Simulation summary

HSEsol gives a sheet of Ga2Sb4Te9 (remark: doubtful: the step to a band edge, which was taken from another method's bands, may not hold here) a theoretical minimum direct energy gap of 0.511 eV.
When Se (P3121) is measured, the smallest direct gap is 1.95 eV (at an unstated temperature). PBE+D3(BJ)+SOC predicts that elemental selenium (P3_121, trigonal) has a theoretical minimum direct energy gap of 0.264 eV.
GW (G0W0 from PBEsol) gives InGa3Se4 (P3m1, trigonal) a theoretical minimum direct energy gap of 1.247 eV.
HSE06@PBE predicts that 3R-MoS2 (R3m) (at 1 GPa) has a theoretical minimum direct energy gap of 2.459 eV.
In the lab, unstrained YTaO4 (C2/c) shows an optical gap of 5.0 eV (single crystal, absorption edge from Tauc plots of polarized transmittance). PBEsol gives M'-yttrium orthotantalate ((100) biaxial strain, ε = +1.5%) a theoretical minimum direct energy gap of 4.349 eV.
MS2 predicts that CuAsO2 (P3m1, trigonal) (pressure: 4 GPa) has a theoretical minimum direct energy gap of 1.683 eV.
HSE06 predicts that Ga3Al3Sb3Bi2As (Cm, monoclinic) (pressure: 4.5 GPa) has a theoretical minimum direct energy gap of 1.240 eV.
HSE06 predicts that Sc2GaAl2N5 (Imm2, orthorhombic) has a theoretical minimum direct energy gap of 3.675 eV.
HSEsol gives SnGe5N8 (Pm) (-3.6% biaxial strain in the (001) plane, other dimensions held) a theoretical minimum direct energy gap of 3.343 eV.
r²SCAN predicts that HfGeO4 (R-3m) has a theoretical minimum direct energy gap of 5.057 eV.
In experiments on unstrained SiC (3C, F-43m), the smallest direct gap is 6.0 eV (298 K). HSE06@PBE gives 3C-carborundum (F-43m, cubic) (+1% uniaxial strain parallel to [110]) a theoretical minimum direct energy gap of 5.681 eV.
HSE06@PBE gives Zn6S3SeTe2 (P3m1, trigonal) ((0001) biaxial strain, ε = +1.6%) a theoretical minimum direct energy gap of 1.297 eV.
Measurements on GaN (P63mc) find a band gap of 3.4 eV (wurtzite, optical). PBEsol0 predicts that gallium(III) nitride has a theoretical minimum direct energy gap of 3.680 eV.
r²SCAN0 gives bismuth(I) bromide (C2/m, monoclinic) a theoretical minimum direct energy gap of 2.022 eV.
PBE gives Ga2AlP3 (Imm2) a theoretical minimum direct energy gap of 1.976 eV.
r²SCAN predicts that Pb3ZrSn2O9 (Cmmm) has a theoretical minimum direct energy gap of 3.144 eV.
In experiments on PbSe0.5Te0.5 (alloy, Fm-3m) at ambient pressure, the band gap is 0.3 eV (300 K, optical gap). PW91 gives Pb2SeTe (R-3m, rhombohedral) (pressure: 0.5 GPa) a theoretical minimum direct energy gap of 0.462 eV.
HSE06@PBE predicts that K2BiCPO7 (P2_1/m, monoclinic) has a theoretical minimum direct energy gap of 5.360 eV.
HSE06@PBE predicts that a sheet of As2S3 (+1% uniaxial strain in its plane, at right angles to a shortest lattice vector) has a theoretical minimum direct energy gap of 3.057 eV.
PBE+D3(BJ) gives HfSSe (P3m1, trigonal) a theoretical minimum direct energy gap of 0.962 eV.
HSE06@PBE predicts that ZnSn3O4 (P4mm, tetragonal) (pressure: 4.5 GPa) has a theoretical minimum direct energy gap of 2.244 eV.
Measurements on unstrained TiO2 (anatase, I41/amd) find a smallest direct gap of 3.5 eV. PBE gives anatase titania (I4_1/amd, tetragonal) (+2% [001] uniaxial strain, lateral dimensions fixed) a theoretical minimum direct energy gap of 2.520 eV.
HSE06@PBE predicts that La3NbO7 (Cmcm, orthorhombic) (+2.4% uniaxial strain parallel to [100]) has a theoretical minimum direct energy gap of 4.861 eV.
GW (G0W0 from PBE) predicts that Y2AlBN4 (Pm, monoclinic) has a theoretical minimum direct energy gap of 1.294 eV.
GW (G0W0 from PBE) gives CsKS (F-43m, cubic) a theoretical minimum direct energy gap of 4.106 eV.
PBE+D3(BJ) gives MgSn5O6 (P4mm) a theoretical minimum direct energy gap of 1.549 eV.
GLLB-SC gives ScInGa2O6 (R3) (+1.5% biaxial strain in the (0001) plane, other dimensions held) a theoretical minimum direct energy gap of 4.816 eV.
GW (G0W0 from PBEsol) gives HfZr3O8 (P2, monoclinic) a theoretical minimum direct energy gap of 6.100 eV.
r²SCAN gives Sc2AlN3 (Immm, orthorhombic) ((001) biaxial strain, ε = -1.5%) a theoretical minimum direct energy gap of 1.948 eV.
PBEsol gives WCrO6 (P2_1, monoclinic) (under +5.4% shear between [001] and [100]) a theoretical minimum direct energy gap of 1.232 eV.
HSE06@PBE predicts that a nanosheet of SnSSe has a theoretical minimum direct energy gap of 2.171 eV.
PBEsol predicts that Pb6S5Se (C2/m, monoclinic) ((001) biaxial strain, ε = +1.5%) (remark: doubtful: the gap is so narrow that the bands may be crossed or inverted) has a theoretical minimum direct energy gap of 0.222 eV.